Simulation summary

Cu6Ir3Pt [P-6m2, hexagonal]; r2SCAN meta-GGA; density of electronic states g(E) within roughly 0.4 eV on either side of the Fermi level: 0.831 states/eV per atom
TiMo [Cmmm, orthorhombic], (010) face, 9.2 Å thick; EAM (force field); specific surface energy: 1.76 J m-2
Ca4F6BrCl [Pm, monoclinic]; GGA-PBEsol; average distance from Cl to its 10 nearest neighbors: 3.145 angstrom; average distance from Br to its 10 nearest neighbors: 3.167 angstrom
fluorite-type CoSi2, (111) face, 9.2 Å thick; GGA-PBEsol; specific surface energy: 1.77 J m-2
In2SeS [R3m], sheet, 2 layers; PBE0@PBE; computed E_g (direct): 2.551 eV
ZB InP, (110) face, 6.3 Å thick; HSE06@PBE; conduction band minimum below the vacuum level: 4.29 eV [measured: electron affinity = 4.38 eV (single crystal, (110) face, photoelectric threshold minus gap)]
In2GaAlSb3As [Amm2, orthorhombic]; HSE06 hybrid DFT (remark: doubtful: it includes the strain energy of another functional's geometry); mixing energy relative to In2GaAlSb4 and In2GaAlAs4 in the Pmm2 structure: 13.12 meV atom⁻¹
BC2N [P222_1, orthorhombic], (110) face, 5.1 Å thick; GGA-PBEsol; computed energy gap: 1.35 eV [measured: bulk BC2N (phase not stated): band gap = 2.0 eV]
As [Cmce], sheet, 2 layers; r2SCAN meta-GGA; conduction band minimum below the vacuum level: 4.11 eV
ordered Zr0.5Ti0.5O2 [P2/c, monoclinic]; r2SCAN+rVV10; computed largest gap near E_F: 3.260 eV; computed energy separation between the highest filled and lowest empty states: 3.260 eV [measured: Zr0.5Ti0.5O2 (alloy, Pbcn): band gap = 3.65 eV (diffuse reflectance at room temperature)]
RuCoGaAl [P4mm, tetragonal]; GGA-PBE; density of electronic states g(E) within roughly 0.2 eV on either side of the Fermi level: 0.599 states/eV per atom; mean magnitude of the group velocity on the Fermi surface: 3.551 10⁵ m/s; isotropic shear modulus μ (Hill approximation): 99.38 GPa; Young's modulus (Voigt–Reuss–Hill average): 253.6 GPa; elastic modulus C11: 287.9 GPa; elastic modulus C12: 131.0 GPa
CdHgSSe [P3m1, trigonal], point defect Sb_Se, 1/9 substitution; GGA-PBEsol; cell length a: 4.224 angstrom; cell parameter along the c axis: 7.004 angstrom; mean dopant-site bond length (CN = 4): 2.715 angstrom; relative change in volume per atom: 0.804 %
VMoN2 [P-6m2, hexagonal], (11-20) face, 5.6 Å thick; GGA-PBE; vacuum work function: 4.31 eV
Ga2SeS [P63mc], sheet, 1 layer; GLLB-SC; effective mass of electrons: 0.51 m_e
SnPt3S4Se4 [P2/m, monoclinic], point defect Cl_S (site 2 of 2), 12.5% Cl-doped; PBE0 (remark: doubtful); net magnetic moment of the simulation cell (spin only): 0.500 μB; max. atomic spin moment m_s: 0.247 μB
HgAs2O6 [P-31m, trigonal], (11-20) face, 7.4 Å thick; HSE06@PBE; IP: 8.35 eV
In2GaAlN4 [P3m1, trigonal], (11-20) face, 5.1 Å thick; GGA-PBE; conduction band minimum below the vacuum level: 4.61 eV
InGaO3 [R3c, rhombohedral]; GGA-PBEsol; elastic modulus C44: 65.52 GPa; Poisson's ratio (Hill): 0.313; longitudinal sound velocity v_l (polycrystalline): 6.278 km/s; v_t (polycrystal): 3.278 km/s; Debye temperature (elastic): 490.1 K
Hf2Ti2CN [Cmmm, orthorhombic], (010) face, 3.8 Å thick; rev-vdW-DF2 (remark: doubtful: it includes the strain energy of another functional's geometry); specific surface energy: 2.68 J m-2
Ga3AsSb2 [I-4m2, tetragonal], (100) face, 10.6 Å thick; GGA-PBE (remark: doubtful: it includes the strain energy of another functional's geometry); specific surface energy: 0.47 J m-2
MnFe2 [Cmmm, orthorhombic]; PET-OMat-S (machine-learned potential) (remark: without LO-TO splitting); highest phonon wavenumber at q = 0 (without LO–TO splitting): 305 cm⁻¹
BiSbTe3, point defect Ti_Sb in a sheet, 1/4 substitution; GGA-PBEsol; computed largest gap near E_F: 0.612 eV; computed energy separation between the highest filled and lowest empty states: 0.000 eV
Al2Te3 [R3, rhombohedral], neutral point defect V_Te (site 3 of 4), 30-atom simulation cell, Al-rich chemical potentials; r2SCAN meta-GGA (remark: doubtful: it includes the strain energy of another functional's geometry); energy of formation: 2.60 eV
InGa2AlP4 [P-4m2, tetragonal], neutral point defect Al_In, 32-atom simulation cell, with respect to the elemental phases; MACE-MPA-0 (machine-learned potential); energy of formation: -0.79 eV